Computed values

formula & symmetry & method & volume per atom [Å3/atom] & measured \\
\hline
CuCsPS4 & I4/mcm, no. 140 & r2SCAN+rVV10 & 31.0 & - \\
MgSc2YC & P4/mmm, no. 123 & r²SCAN & 21.3 & - \\
Ta2Co3S8 & Pbam, no. 55 & r²SCAN & 18.8 & - \\
NpNiF6 & Fm-3m, no. 225 & r2SCAN+U & 18.1 & - \\
LaYPd4Ge2 & P-6m2 & r²SCAN & 19.6 & - \\
ZnLi2Cs2F6 & R-3m, no. 166 & r²SCAN & 16.0 & - \\
Ce3NaRb4S8 & R-3m, no. 166 & r2SCAN+rVV10 & 28.4 & - \\
FeYSi3 & I4mm, no. 107 & r²SCAN & 15.7 & - \\
Ca5Si2As6 & Pbam, no. 55 & r²SCAN & 23.8 & - \\
Ga4La2Ba6O15 & Cc, no. 9 & r²SCAN & 16.0 & - \\
C16H14ClNO3S & P1 & r2SCAN+rVV10 & 9.9 & volume = 10.61 Å³/atom (273 K, diffraction) \\
PuGdH2I4 & P-6m2, no. 187 & r2SCAN+rVV10 & 27.4 & - \\
Sc2OSe2 & C2/m, no. 12 & r²SCAN & 20.3 & - \\
Y4GeO8 & Pnma, no. 62 & r²SCAN & 13.5 & - \\
Y4SrS6 & Cmcm, no. 63 & r²SCAN & 23.4 & - \\
Nb4SiTe4 & Pbam, no. 55 & r2SCAN+rVV10 & 26.3 & - \\